r2SCAN+rVV10 gives PdGeTe₃ (space group C2/m, monoclinic) (remark: doubtful: two programs disagree under rev-vdW-DF2) a lattice parameter c of 9.967 Å. AK13 gives Ba₂Mg₂SiGe (space group Pmc2₁, orthorhombic) a calculated bandgap energy of 0.71 eV. DFT (LDA) predicts that B₂SbAs (space group Cm, monoclinic) (Cm order with 56% unlike pairs) has a calculated bandgap energy of 0.73 eV. MACE-MPA-0 (machine-learned potential) gives Sr4In5La (space group P4/mmm) a ΔHf of -0.45 eV/atom. DFT-r2SCAN predicts that Zr₂FeCoNi₂GaAl (space group Pmm2, orthorhombic) has a ρ of 7.537 g/cm3, a mean NN distance of 2.624 Å, a cell parameter a of 4.300 Å, a b-axis lattice constant of 4.305 Å, a lattice parameter c of 6.087 Å and an average distance from the Zr site to its 8 nearest neighbors of 2.635 Å. DFT-PBEsol gives L10 CoPt (space group P4/mmm, tetragonal) (+4.5% biaxial strain in the (001) plane) (remark: doubtful) a MCA energy (positive for easy-axis anisotropy) of -0.213 meV/atom and a magnetocrystalline anisotropy energy per unit volume (positive values favor an easy axis) of -2.557 MJ/m³. Experiment gives unstrained CoPt (P4/mmm) a magnetic anisotropy constant of 4.9 MJ/m³. DFT-r2SCAN predicts that SrNiO2 (space group Cmcm) has a mean atomic volume of 13.4 Å^3/atom. Measurements on it find a volume of 14.34 Å³/atom (diffraction). DFT-PBEsol gives Nb₃V (space group Cmcm, orthorhombic) (-1% uniaxial strain along [001]) a mean atomic volume of 16.3 Å^3/atom. r2SCAN+rVV10 gives Mn₂FePd₉ (space group P3̄m1, trigonal) a calculated bandgap energy of 0.00 eV. DFT-r2SCAN predicts that PbS₂O₈ (space group C2/m, monoclinic) (remark: doubtful) has a harmonic mean of the directional hole effective masses of 4.590 mₑ. mBEEF predicts that SrMg₂Sb₂O₈ (space group R3̄, rhombohedral) has a calculated Eg (direct) of 2.820 eV. WC gives Li₂MnCl₄ (space group I4̄2m, tetragonal) (+2.4% biaxial strain in the (001) plane) a maximum spin magnetic moment on a single atom of 4.254 μ_B. DFT-r2SCAN predicts that MgY₃Sn₂ (space group P4/mmm, tetragonal) (on the lattice of MgY3Ga2) has an average DOS within approximately ±0.2 eV of the Fermi level of 0.486 states/eV per atom, a C11 of 77.68 GPa, a C12 of 94.76 GPa, a C13 of 76.65 GPa, a C33 of 105.9 GPa and a C44 of 26.32 GPa. DFT-HSE06 predicts that Y₆ScGaN₈ (space group P2/m, monoclinic) has a calculated bandgap energy of 1.32 eV. r2SCAN+D3(BJ)-ATM predicts that C₈H₆S₂ (space group P2₁/c, monoclinic) has a mean atomic volume of 11.6 Å^3/atom. Experimentally, it has a volume of 11.85 Å³/atom (173 K, diffraction). PBEsol+D3 gives a sheet of Sb2S3 (-0.8% uniaxial strain along a shortest lattice vector) an ionisation energy of 5.51 eV.